Simulation summary

Within HSEsol, Ba₂PI [R3̄m, No. 166] is found to have a formation energy from the elements of -1.63 eV atom⁻¹.
Within DFT-HSE06, orthorhombic LaScO3 [Pnma] is found to have a V/N of 13.2 A^3/atom. As measured, it has a volume of 13.31 Å³/atom (diffraction).
Within rev-vdW-DF2, CsTbS₂ [P6₃/mmc, No. 194] is found to have a formation energy from the elements of -1.97 eV atom⁻¹.
YScO3 [Pnma] was studied in r²SCAN+rVV10, where its shear modulus equals 91 GPa and its elastic modulus equals 235 GPa.
FeAlSi [I4mm, No. 107] was studied in DFT-r2SCAN, where its mean formation energy of a set of vacancies equals 0.61 eV.
Within DFT-r2SCAN, the (001) surface of Zn2VO4 [P4122] (remark: on (001), next to O and Zn) is found to have a r²SCAN barrier height E_b for dissociative chemisorption of gaseous H₂ of 0.362 eV, a kinetic barrier to dissociation of surface-bound H₂ with the r2SCAN meta-GGA of 0.49 eV and a r2SCAN transition-state energy for H₂ dissociation of 0.36 eV.
Within r²SCAN0, Zr₁₅GeO₃₂ [P1, No. 1] is found to have a density ρ of 6.15 g/cc and an energy relative to the most stable decomposition products of 52 meV/atom.
Within r²SCAN+rVV10, monoclinic RbTaO₃ is found to have a formation energy from the elements of -2.90 eV atom⁻¹.